DFT results

DFT-r2SCAN gives Ba2ZnSeO6 [Fm-3m] a volume of 13 Å^3/atom.
DFT-HSE06 predicts that PbCdSTe [R3m] (at 1 GPa) has a calculated band gap of 0.6 eV.
LAK gives Sn3O4 [P2_1/c, #14] (-1.5% [001] uniaxial strain) a conduction-band effective mass of 0.52 m₀.
DFT-PBEsol gives LaGa2 [P6/mmm] (-1% uniaxial strain along [1-100]) a volume of 23 Å^3/atom. In the lab, unstrained LaGa2 (P6/mmm) shows a volume of 23.71 Å³/atom (diffraction).